Within hybrid DFT (HSE06), a (001) film of CaCrO3 (about 8 Å thick, with Se for the outermost O) is found to have a maximum site-projected spin moment of 2.487 μB. CuZnP2O7 (C2/c) was studied in hybrid DFT (HSE06), where its maximum site-projected spin moment equals 0.802 μB. Within DFT-PBEsol, Fe3Se4 (triiron tetraselenide) (R-3) is found to have a maximum site-projected spin moment of 1.441 μB. Measurements on Fe3Se4 (monoclinic Cr3S4 type, C2/m) find an ordered moment of 2.89 μB (powder, for Fe, 4.2 K, neutron diffraction). Within r2SCAN+SOC, the (001) surface of NdAsO4 (I41/a) (5.7 Å film) is found to have a maximum site-projected spin moment of 2.666 μB and a max. abs. orbital moment on a single atom of 0.601 μB.